Zr$_5$TiN$_6$ [P$\bar{3}$m1, No. 164] was studied in r²SCAN+rVV10, where its calculated electronic band gap equals 0.00 eV. Within r²SCAN+D3(BJ), TaS2 [R-3m] (+2.25% shear strain between [11-20] and [1-100]) (remark: without LO-TO splitting) is found to have a maximum zone-center phonon frequency (no LO-TO splitting) of 383 cm-1. Measurements on unstrained TaS2 (2H, P63/mmc) find a highest zone-centre phonon of 404 cm⁻¹ (single crystal, 300 K, Raman spectroscopy). Within mBEEF, ZrSnS$_2$Te$_2$ [P3m1, No. 156] is found to have an electronic density of states near the Fermi level (within about 0.2 eV) of 0.160 states/eV per atom. GeTi$_2$SiSb$_2$ [P$\bar{4}$m2, No. 115] was studied in HSE, where its calculated electronic band gap equals 0.00 eV. CoSi$_2$ [I4/mcm, No. 140] was studied in r²SCAN+rVV10, where its electronic density of states near the Fermi level (within about 0.2 eV) equals 0.318 states/eV per atom. CsAuS2 [P4/mbm] was studied in vdW-DF (remark: doubtful: it includes the strain energy of another functional's geometry), where its ΔE$_f$ equals -0.72 eV per atom. Hf$_2$ZrTi$_3$N$_6$ [C2/m, No. 12] (at 12 GPa) was studied in GGA-PBEsol, where its lowest optical-branch frequency at the BZ center (negative for an imaginary mode) equals 117.3 cm-1. SbPSe [Immm, No. 71] was studied in GGA-PBEsol, where its D$_{calc}$ equals 5.715 g/cm^3, its mean nearest-neighbour distance equals 2.552 Å, its a equals 3.818 Å, its b lattice parameter equals 5.325 Å, its cell length c equals 13.24 Å and its average nearest-neighbor distance at the 9-coordinate Sb site equals 3.014 Å. Within GGA-PBEsol, MgSiPSb [I2$_1$2$_1$2$_1$, No. 24] is found to have a cell volume per atom of 24.8 Å³/atom. Within GGA-PBEsol, MgGeTe$_2$ [R$\bar{3}$m, No. 166] (remark: without LO-TO splitting) is found to have a maximum zone-center phonon frequency (no LO-TO splitting) of 211 cm-1. CuSn$_4$ [Ccce, No. 68] ([010] axis strained uniaxially by -2%) was studied in GGA-PBEsol (remark: without LO-TO splitting), where its maximum zone-center phonon frequency (no LO-TO splitting) equals 163 cm-1. BiNbO$_4$ [Cmc2$_1$, No. 36] ((001) plane strained biaxially by +2%, remaining dimensions unchanged) was studied in r²SCAN+D3(BJ), where its calculated min. direct gap equals 3.124 eV. Experiment gives BiNbO4 (P-1) an optical gap of 3.36 eV (at an unstated temperature, by diffuse reflectance, on a polycrystal). Nb$_2$MoNi [P4/mmm, No. 123] was studied in HSE (remark: doubtful: it includes the strain energy of another functional's geometry), where its ΔE$_f$ equals -0.07 eV per atom. Within DFT-LDA, Co$_2$N [Pnnm, No. 58] ([001]–[100] shear strain: +3.6%) is found to have an electronic density of states near the Fermi level (within about 0.2 eV) of 0.856 states/eV per atom, an energy difference ΔE with respect to the unstrained lattice of 4.149 meV/atom and a shear stress of 4.283 GPa. WO3 [P-421m] (-2.25% biaxial strain in the (100) plane) was studied in rVV10, where its cell volume per atom equals 13.9 Å³/atom. In the lab, unstrained WO3 (P21/c) shows a volume of 13.24 Å³/atom (diffraction). Within r²SCAN, ordered Hf$_{0.5}$Ti$_{0.5}$Se$_2$ [P2/m, No. 10] (+1% (100) biaxial strain) is found to have a calculated electronic band gap of 0.18 eV. BaSr$_3$Au$_4$Sb$_4$ [C2/m, No. 12] was studied in GGA-PBEsol, where its lowest optical-branch frequency at the BZ center (negative for an imaginary mode) equals 30.05 cm-1. W3MoRu2 [Cmmm] (on the lattice of Nb3MoRu2) was studied in optB88-vdW, where its calculated electronic band gap equals 0.00 eV. K2AlH5 [P4/mmm] was studied in LDA (VWN), where its calculated min. direct gap equals 2.333 eV. Hf$_5$Au [Cmmm, No. 65] was studied in r²SCAN, where its ΔE$_f$ equals -0.11 eV per atom. Within PET-OMAD-S (machine-learned potential), AgZrZn$_2$ [Amm2, No. 38] is found to have a modulus of rigidity (Hill average) of 45.14 GPa, a polycrystalline Young's modulus (Hill) of 118.2 GPa, a Poisson's ratio (Hill) of 0.310, a longitudinal wave speed c$_L$ in a polycrystal of 4.440 km/s, a transverse acoustic velocity v$_T$ in polycrystalline form of 2.332 km/s and a Debye characteristic temperature from elastic data of 305.0 K. RbReCl$_6$ [R$\bar{3}$, No. 148] (+1% (10$\bar{1}$0) biaxial strain) was studied in SevenNet-0 (machine-learned potential), where its lowest optical-branch frequency at the BZ center (negative for an imaginary mode) equals 23.61 cm-1. Within PET-MAD-S 1.6 (machine-learned potential), ZrWN [Imma, No. 74] is found to have a lowest optical-branch frequency at the BZ center (negative for an imaginary mode) of 103.2 cm-1. Within vdW-DF, Rb$_2$HgSe [Fm$\bar{3}$m, No. 225] is found to have a lowest optical-branch frequency at the BZ center (negative for an imaginary mode) of 54.11 cm-1. Within HSE, Sc3Zr [Cmmm] is found to have a calculated electronic band gap of 0.00 eV. Within BEEF-vdW, CdSnTeO$_6$ [P312, No. 149] is found to have a lowest optical-branch frequency at the BZ center (negative for an imaginary mode) of 104.0 cm-1. Within PBEsol+U, BaVF$_6$ [R$\bar{3}$m, No. 166] is found to have a magnetization M of 0.12 Bohr magnetons per atom. CsCl-type PdIn was studied in DFT-LDA, where its electronic density of states near the Fermi level (within about 0.4 eV) equals 0.336 states/eV per atom. AlPSiS [P3m1, No. 156] was studied in r²SCAN+rVV10, where its cell volume per atom equals 21.3 Å³/atom. In$_3$N$_2$P [P3m1, No. 156] ([11$\bar{2}$0] axis strained uniaxially by +2%) was studied in GGA-PBEsol, where its lowest optical-branch frequency at the BZ center (negative for an imaginary mode) equals 33.80 cm-1. RbY$_2$CsS$_4$ [P$\bar{6}$m2, No. 187] was studied in BEEF-vdW, where its conduction-band effective mass equals 0.59 m0. Hf6Se5S [P-62m] was studied in GGA-PBEsol, where its longitudinal wave speed c$_L$ in a polycrystal equals 4.787 km/s, its transverse acoustic velocity v$_T$ in polycrystalline form equals 2.803 km/s and its Debye characteristic temperature from elastic data equals 351.1 K.